Calculated properties

- Pb15MgO16 in Cm: HSE06+D3 magnetic moment per atom 0.00 μB/atom
- Sc₄BSe₃ in R3̄m, No. 166: r²SCAN+rVV10 (remark: with most of the surface rearranged) mean specific surface energy of the Wulff polyhedron 0.778 J m⁻², percentage of total facet area from the dominant form in the equilibrium morphology 80 %, flatness of the Wulff polyhedron 1, elongation of the equilibrium crystal habit 1.28, equilibrium morphology sphericity 0.84, formation energy ΔE_f for a 5 nm crystallite -1.347 eV per atom
- Mg₃In₂Se₆ in R3̄m, No. 166: HSE computed smallest direct band-gap energy E_g,dir 1.57 eV
- Zr₂Fe₃Ge in P6₃/mmc, No. 194, (112̄0) surface plane: r²SCAN γ_surf 2.15 J m⁻²
- MgZnSe₂ in I4̄2d, No. 122: r²SCAN computed energy gap 2.59 eV
- Ti₂Nb₂C₃ in R3̄m, No. 166: r²SCAN magnetic moment per atom 0.00 μB/atom
- Fe3AlSi2 in P4/mmm, (111) surface, no spin: r²SCAN γ_surf 2.80 J m⁻²
- Y₃InN in Pm3̄m, No. 221: r²SCAN+rVV10 formation enthalpy -1.22 eV per atom
- Ag₂HgGeTe₃S in P1, No. 1, carriers: holes: HSE m_h* in the lightest direction (HSE06) 0.25 m₀, HSE06-calculated hole mass m_h along the highest-mass direction 1.30 m₀, assured valence-band density of states effective mass at the HSE06 level 0.48 m₀, p-type Fermi surface complexity factor calculated with the HSE06 hybrid functional 1.1, assured hole Fermi surface complexity factor (HSE06) 1.1, smallest HSE06 direct gap between the top two valence bands near the band edge 0.11 eV
- Sr₃MgGa₈(SeO₃)₁₆ in P1, No. 1: HSE computed energy gap 5.63 eV
- CuIn₅Se₄S₄ in F4̄3m, No. 216, (210) surface plane: r²SCAN γ_surf 0.30 J m⁻²
- CuZn₂GaS₄ in I4̄2m, No. 121: r²SCAN+rVV10 elongation of the equilibrium crystal habit 1.06, flatness of the Wulff polyhedron 1, percentage of total facet area from the dominant form in the equilibrium morphology 55.1 %, mean specific surface energy of the Wulff polyhedron 0.74 J m⁻², formation energy ΔE_f for a 5 nm crystallite -0.730 eV per atom, equilibrium morphology sphericity 0.92
- Zr3AlO in Cmcm, (130) surface: r²SCAN γ_surf 1.63 J m⁻²
- Ta₃O₈ in Pmc2₁, No. 26: HSE (remark: the magnetic order is undecided) magnetic moment per atom 0.00 μB/atom
- Mg₈Zr₁₆N₂₃Se in Pm, No. 6, ISPIN = 1: r²SCAN formation enthalpy -1.68 eV per atom
- Pb2Pa2O7 in P1: an optimally tuned hybrid with spin-orbit coupling computed energy gap 3.42 eV
- K4CdP2 in R-3m: r²SCAN magnetic moment per atom 0.00 μB/atom
- perovskite LuGaO₃: the study of doping limits (r²SCAN, against HSE06's band edges) p-type pinning energy relative to the VBM 1.11 eV, n-type pinning energy below the CBM 1.13 eV
- Ba₂Cu₃VS₆ in C2/c, No. 15: r²SCAN V/N 22.0 A^3/atom
- ZnBe₂Te₃ in Cc, No. 9: DD-r²SCANH with spin-orbit coupling computed energy gap 2.75 eV
- BaBiHf₇O₁₆ in P1, No. 1, (12̄0) surface plane: r²SCAN γ_surf 0.81 J m⁻²
- orthorhombic dicalcium stannide: HSE computed smallest direct band-gap energy E_g,dir 0.39 eV, computed band gap with SOC 0.37 eV [experiment: band gap 0.9 eV (298 K), band gap 0.9 eV (298 K, from conductivity slope or optical absorption edge, not stated which)]
- orthorhombic ZnGeN2 in Pna21: DD-RSH-CAM with spin-orbit coupling computed energy gap 3.81 eV [experiment: band gap 3.2 eV (powder, diffuse reflectance at room temperature)]
- CaLa₂TiO₆ in P2₁/c, No. 14: r²SCAN+rVV10 computed smallest direct band-gap energy E_g,dir 3.79 eV
- Hf₄Bi₃Te in Pmmn, No. 59: r²SCAN computed energy gap 0.00 eV
- orthorhombic calcium titanium trioxide, (010) surface plane, against: Si: r²SCAN+rVV10 (remark: from the mean of two faces 2.5 eV apart) ionisation energy I at the semilocal level 5.74 eV, electron affinity χ from a semilocal functional 2.91 eV
- Ta₂Nb₅W₅ in C2/m, No. 12, (313̄) surface plane: r²SCAN γ_surf 2.78 J m⁻²
- ScTa₄C₄ in I4/m, No. 87: r²SCAN magnetic moment per atom 0.00 μB/atom
- Zr₅Ir₃ in P6₁22, No. 178: r²SCAN bulk modulus K 160 GPa
- CdAl₄Sb₄S in R3m, No. 160: HSE computed smallest direct band-gap energy E_g,dir 1.34 eV, computed band gap with SOC 1.12 eV
- Sr3ZnTa2O9 in P-3m1: r²SCAN magnetic moment per atom 0.00 μB/atom
- NbCoSi in Pnma: r²SCAN bulk modulus K 235 GPa